{"formula": "alpha-cristobalite SiO2", "sg": "P41212", "xc": "Tersoff (force field)", "lowest optical phonon at the zone centre (negative if imaginary) [cm⁻¹]": 10.99}
{"formula": "CdCl2 (cadmium chloride)", "case": "two-dimensional structure, uniaxial strain of +1% in the sheet plane, transverse to the shortest primitive vector", "xc": "PBEsol", "lowest optical phonon at the zone centre (negative if imaginary) [cm⁻¹]": 123.9}
{"formula": "MoN (molybdenum mononitride)", "sg": "P6_3/mmc, #194", "case": "+2% equibiaxial strain in (0001)", "xc": "MACE-MPA-0 (machine-learned potential)", "energy relative to the unstrained cell [meV/atom]": 18.32, "mean in-plane stress, positive in tension [GPa]": 14.07}
{"formula": "rock-salt lutetium monosulfide", "xc": "PBE", "volume [Å³/atom]": 19, "experimental value": "volume = 18.85 Å³/atom (diffraction)"}
{"formula": "AlGaN2", "sg": "P3m1, #156", "xc": "LDA", "calculated band gap [eV]": 2.9}
{"formula": "Sb2Se3", "case": "sheet, -2% biaxial strain in its plane", "xc": "PBE", "energy relative to the unstrained cell [meV/atom]": 3.163, "mean in-plane stress, positive in tension [N/m]": -0.590}
{"formula": "GeSiVZr", "sg": "Pmm2, #25", "case": "-2.4% equibiaxial strain in (001)", "xc": "vdW-DF-cx", "volume [Å³/atom]": 16}
{"formula": "ilmenite-type lithium niobate", "sg": "R-3, #148", "case": "+2.4% equibiaxial strain in (0001)", "xc": "PET-OMat-S (machine-learned potential)", "lowest optical phonon at the zone centre (negative if imaginary) [cm⁻¹]": 112.3}
{"formula": "Mo2S3Se5Ti2", "sg": "P3m1, #156", "xc": "GFN1-xTB (tight binding)", "remark": "doubtful: it relaxed to a cell whose proportions differ from the given one's by over 8%; without LO-TO splitting", "top optical phonon [cm-1]": 355}
{"formula": "AsIn2P", "sg": "Pm, #6", "xc": "PBE0", "calculated band gap [eV]": 1.5}
{"formula": "InGaBi2", "sg": "R3m", "xc": "LDA", "density [g/cm³]": 7.489, "mean distance to the nearest neighbour [Å]": 2.748, "lattice constant a [Å]": 4.549, "lattice constant c [Å]": 22.36, "mean distance from the Bi site to its 4 nearest neighbours [Å]": 2.791}
{"formula": "Se4SnZr", "case": "two-dimensional structure, +1% uniaxial strain along the shortest lattice vector", "xc": "PBEsol", "work function [eV]": 5.9}
{"formula": "GaInO6Sc2", "sg": "P-3m1, #164", "case": "-0.8% equibiaxial strain in (0001)", "xc": "PBEsol", "lattice constant a [Å]": 3.333, "lattice constant c [Å]": 12.44, "density [g/cm³]": 5.137, "mean distance to the nearest neighbour [Å]": 2.051, "shortest distance from O to its first shell of neighbours [Å]": 1.925, "longest distance from O to its first shell of neighbours [Å]": 2.203}
{"formula": "Mo3Te8W", "sg": "Imm2, #44", "xc": "rev-vdW-DF2", "longest distance from Te to its first shell of neighbours [Å]": 2.736}
{"formula": "O6Pb2TaZr", "sg": "P4/mmm, #123", "xc": "r²SCAN", "volume [Å³/atom]": 14}
{"formula": "rock-salt tantalum nitride", "xc": "MACE-MPA-0 (machine-learned potential)", "remark": "without LO-TO splitting", "top optical phonon [cm-1]": 266}